YScTa₂Ge₂ (space group P4mm, tetragonal) by DFT (r2SCAN) => cell volume per atom 20 Å3/atom
Sc2HfSe4 (space group Cmmm) by DFT (r2SCAN) => cell volume per atom 22 Å3/atom
CsPbMgCl₆ (space group P312, trigonal) by r2SCAN+rVV10 => cell volume per atom 34 Å3/atom
LaTh₅N₆ (space group C2/m, monoclinic) by DFT (r2SCAN) => cell volume per atom 17 Å3/atom
La₂CrPt₃As₄ (space group P-4m2, tetragonal) by DFT (r2SCAN) => cell volume per atom 20 Å3/atom
Bi₂Te₂Se (space group P2₁/m, monoclinic) by r2SCAN+rVV10 => cell volume per atom 33 Å3/atom
BaPdAuAl₂ (space group P4/nmm, tetragonal) by DFT (r2SCAN) => cell volume per atom 22 Å3/atom
Nd3TaO7 (space group C2221) by DFT (r2SCAN) => cell volume per atom 15 Å3/atom; vs measured: volume = 14.38 Å³/atom (298 K, diffraction)
Ca₆CuGa₅ (space group Cmmm, orthorhombic) by DFT (r2SCAN) => cell volume per atom 24 Å3/atom
MgMn₃Rh₃P₄ (space group P-6m2, hexagonal) by DFT (r2SCAN) => cell volume per atom 14 Å3/atom
ScTiSnC (space group P6₃mc, hexagonal) by DFT (r2SCAN) => cell volume per atom 16 Å3/atom
SrCaNF (space group R3m, rhombohedral) by DFT (r2SCAN) => cell volume per atom 17 Å3/atom